{"compound": "Hg3Te2I2", "space_group": "I213", "experimental value": "Hg3Te2I2 (C2/c): volume = 34.77 Å³/atom (diffraction)", "method": "r2SCAN+rVV10", "cell volume per atom [Å³/atom]": 35.6}
{"compound": "ordered Cu3Ta0.5Nb0.5Se4", "space_group": "F-43m", "method": "HSE06", "cell volume per atom [Å³/atom]": 23.8}